GeBiSbS4 in I-4m2; LDA; ΔHf: -0.30 eV/atom
FeCoSi4 in Fd-3m; WC (remark: doubtful: it includes the strain energy of another functional's geometry); ΔHf: -0.43 eV/atom
InB2As3 in P-6m2; PBE+D3(BJ); ΔHf: 0.40 eV/atom
CaCoGe2 in Immm; PBE; ΔHf: -0.42 eV/atom
Sr2HfNbO6 in I4/m; PBE; ΔHf: -3.10 eV/atom
Ba2TiSnO6 in Fm-3m; PBE; ΔHf: -2.58 eV/atom
MgZnGa4O8 in F-43m; PW91; ΔHf: -2.00 eV/atom
ruthenium monosilicide in P63/mmc, relaxed from the NiAs structure type; SCAN; ΔHf: -0.41 eV/atom; vs measured: RuSi (phase not stated): formation enthalpy = -67 kJ/mol (298 K)
Sn2Ge5C in P3m1; PBE (remark: doubtful: it includes the strain energy of another functional's geometry); ΔHf: 0.48 eV/atom
MgNi2P in Pnma; PBE; ΔHf: -0.57 eV/atom
IrRuCo2 in P4/mmm; PBEsol (remark: doubtful: it includes the strain energy of another functional's geometry); ΔHf: 0.12 eV/atom
Hg5S2Se2Te in I-4m2; PET-OMAD-S+D3(BJ) (machine-learned potential); ΔHf: -0.14 eV/atom
In2NP in P-6m2; rev-vdW-DF2; ΔHf: 0.69 eV/atom
BiTiO3 in R3m; AM05 (remark: doubtful: it includes the strain energy of another functional's geometry); ΔHf: -2.07 eV/atom
Cs2RbI3 in I4/mmm; SevenNet-l3i5 (machine-learned potential); ΔHf: -1.64 eV/atom
SbO2 in Pna21; PBE; ΔHf: -1.09 eV/atom; vs measured: formation enthalpy = -453.6 kJ/mol (298 K, Kubaschewski thermochemical tables)